C8H7BrO2Ru (P-1): theory against experiment

### Volume
| source | value | notes |
|---|---|---|
| r2SCAN+D3(BJ) | 11.85 Å³/atom | calculated |
| HSE06+D3(BJ) | 12.08 Å³/atom | calculated |
| r2SCAN+rVV10 | 11.64 Å³/atom | calculated |
| PET-MAD-S 1.6+D3(BJ) (machine-learned potential) | 11.8 Å³/atom | calculated |
| rVV10 | 11.82 Å³/atom | calculated |
| vdW-DF2 | 12.53 Å³/atom | calculated |
| experiment | 12.71 Å³/atom | 298 K, diffraction |